DFT results

| Formula | Symmetry | Case | Method | Remark | Calculated bandgap energy [eV] | measured |
|---|---|---|---|---|---|---|
| CoMn2O3 | Immm | (001) surface plane, 13.4 Å film | PBE | - | 0.00 | - |
| Cd5ZnS6 | P31m | - | PBE0@PBE | - | 2.97 | - |
| Ti4CN3 | R-3m | - | PBEsol | - | 0.00 | - |
| Tl3GeF7 | P4/mbm | - | HSE06@PBE | - | 4.71 | - |
| Al2In2AsSb3 | Cmm2 | - | WC | - | 0.21 | - |
| marcasite-type CrSb2 | - | (010) surface plane, 13.5 Å film | PBEsol | - | 0.00 | bulk CrSb2 (Pnnm): band gap = 0.1 eV (single crystal, activated resistivity) |
| GeSi3 | R3m | (11-20) surface plane, 7.8 Å film, hydrogen-capped | HSE06@PBE | - | 1.83 | - |
| rock-salt ZnO | Fm-3m | (001) surface, 6.5 Å film | HSE06@PBE | - | 2.32 | bulk ZnO (wurtzite, P63mc): band gap = 3.4 eV (300 K) |
| W2Se3S | Cm | - | GLLB-SC | - | 1.39 | - |
| Pb4TeSe3 | R3m | - | LDA | doubtful: the gap is so narrow that the bands may be crossed or inverted | 0.11 | - |
| Rh2CdPb2Ge | Fmm2 | - | SCAN | - | 0.00 | - |
| Re2SiGe | P21 | (100) surface plane, 9.7 Å film | PBE | - | 0.00 | - |
| HfSiGeN4 | Cm | - | GLLB-SC | - | 3.46 | - |
| In3NP2 | P3m1 | (11-20) surface plane, 5.9 Å film | HSE06+D3(BJ) | - | 1.35 | - |
| MgSiN2 | R-3m | (11-20) surface plane, 8.5 Å film | PBE | - | 2.50 | bulk MgSiN2 (Pna21): band gap = 5.6 eV (X-ray emission and absorption) |
| ZnCdMgS3 | C2221 | - | HSE06@PBE | - | 3.15 | - |
| Pd6TeSe5 | R32 | - | r2SCAN | - | 0.00 | - |
| Rb2PtCl4 | P4/mmm | - | PBE | - | 1.99 | - |
| β-Ge3N4 | P63/m | (0001) surface, 7.8 Å film | r²SCAN+D3(BJ) | - | 1.03 | - |
| InBP2 | R3m | (11-20) surface, 9.1 Å film | LDA | - | 0.23 | - |
| NaCl-type InTe | - | (001) surface plane, 12.6 Å film | revPBE | - | 0.00 | bulk InTe (tetragonal TlSe-type, I4/mcm): band gap = 0.4 eV (77 K, scanning tunnelling spectroscopy) |
| AgCl | - | (001) slab, about 11 Å thick | HSE06@PBE | - | 2.58 | - |
| NiW3 | Pm-3m | (111) surface plane, 11.2 Å film | PBEsol | - | 0.00 | - |
| In2Sc3N5 | Immm | (010) surface plane, 4.6 Å film | PBE | - | 1.15 | - |
| In4Au | C2/m | (100) surface plane, 6.0 Å film | AM05 | - | 0.00 | - |
| Cd3Pd | Pm-3m | (111) surface plane, 9.6 Å film | vdW-DF-cx | - | 0.00 | - |
| Ba2Se3S | Pc | - | PBE0 | - | 2.37 | - |
| TiVSi2 | Cmmm | - | PBEsol | - | 0.00 | - |
| SnHfS4 | C2/m | free-standing 2D crystal, 1 layer | PBE+D3(BJ) | - | 0.33 | - |
| Ni2Pd3Co | C2/m | (100) surface plane, 6.4 Å film | LDA | - | 0.00 | - |
| NiTiGe2 | Pmn21 | (100) surface plane, 9.8 Å film | r2SCAN | - | 0.00 | - |
| In2CN | R-3m | - | PBE | - | 0.00 | - |